Calculated properties

Crystal, Symmetry, System, Functional, Remark, Result, lab value
Fe₂TaW, "Fm3̄m, No. 225", -, DFT-PBEsol, without LO-TO splitting, highest optical phonon frequency at Γ 209 1/cm, -
ordered Ge₀.₁₂₅Si₀.₈₇₅, "P4̄3m, No. 215", -, DFT (LDA), -, V/N 20.1 Å³/atom, -
Pt₂ThGe₂, "P4/nmm, No. 129", (001) in-plane biaxial strain of +2%, DFT-PBEsol, -, V/N 19.0 Å³/atom, -
ordered W₀.₅Mo₀.₅S₂, "Pmma, No. 51", at the lattice parameters of WMoSe₄, rev-vdW-DF2, -, hole conductivity effective mass (directional harmonic mean) 0.779 m_0, -
FeTa₂C₂, "P4/mbm, No. 127", -, DFT-PBE, -, net magnetization 0.35 μB/atom, -
ordered Mo₀.₅W₀.₅O₃, "P4mm, No. 99", (001) in-plane biaxial strain of -1.6%, PBE0@PBE, -, calculated smallest valence-to-conduction band gap at the same k-point 2.338 eV, -
Y2O3, P21/m, -, DFT-PBE, -, energy per atom referenced to the R3̄c structure 39.06 meV/atom, -
ZrNCl, -, 2D sheet, revPBE, -, electron affinity (EA) 4.73 eV, -
rock-salt ZrN, Fm-3m, -, DFT-PBE, -, V/N 12.2 Å³/atom, volume = 11.99 Å³/atom (diffraction)
IrBaO₃, "Pm3̄m, No. 221", -, CHGNet 0.3.0 (machine-learned potential), -, V/N 13.6 Å³/atom, volume = 13.79 Å³/atom (diffraction)
alpha-Si₃N₄, -, uniaxially strained by -2.4% along [0001], HSE06@PBE, -, calculated bandgap energy 5.78 eV, "unstrained Si3N4 (P31c): optical gap = 5.6 eV (powder, diffuse reflectance edge)"
CuNi, "P6̄m2, No. 187", (0001) in-plane biaxial strain of -2%, MEAM (force field), -, V/N 11.0 Å³/atom, -
SnCd₄Se₄Te, "R3m, No. 160", -, DFT-PBE, -, enthalpy of formation -0.43 eV/atom, -
NbAlO₄, "Imm2, No. 44", "biaxially strained by +3% in the (001) plane, cell otherwise fixed", GLLB-SC, doubtful, hole conductivity effective mass (directional harmonic mean) 2.071 m_0, -
Sc₃GaCdZnO₈, "R3m, No. 160", -, r2SCAN+D3(BJ), -, B_0 167 GPa, -
GdLiSe₂, "R3̄m, No. 166", -, RPBE+U, -, calculated bandgap energy 1.18 eV, -
Cr, Im-3m, -, CHGNet 0.3.0 (machine-learned potential), -, V/N 11.7 Å³/atom, volume = 11.99 Å³/atom (diffraction)
AgCs₂AsI₆, "Fm3̄m, No. 225", at 2 GPa, DFT-PBE, -, V/N 38.3 Å³/atom, -
Zn₂SiO₄ phase II, -, under +2.25% shear between [110] and [001], rigid-ion Morse (force field), -, strain energy 1.315 meV/atom; shear stress 1.654 GPa, -
AlInO₃, "P6₃/mmc, No. 194", uniaxially strained by -0.5% along [0001], DFT-PBE, -, calculated bandgap energy 2.38 eV, -
HfAl₂BaO₆, "I4̄2m, No. 121", -, optB86b-vdW, -, electron effective mass 1.69 m_0, -
wurtzite InAs, "P6₃mc, No. 186", -, GFN1-xTB (tight binding), -, Voigt–Reuss–Hill shear modulus 14.37 GPa; Hill-averaged Young's modulus 39.54 GPa; second-order elastic constant C11 72.43 GPa; second-order elastic constant C12 45.34 GPa; second-order elastic constant C13 37.73 GPa; second-order elastic constant C33 91.20 GPa, "InAs (F-43m): Young's modulus = 76 GPa (polycrystal); InAs (zincblende, F-43m): shear modulus = 31.4 GPa (isotropic polycrystal average)"
Ni₂Sc, "Fd3̄m, No. 227", under +3.6% shear between [110] and [001], PET-OMat-S (machine-learned potential), -, strain energy 4.360 meV/atom; shear stress 2.826 GPa, -
K5NI2, P4/mmm, -, DFT-PBE, -, V/N 38.3 Å³/atom, -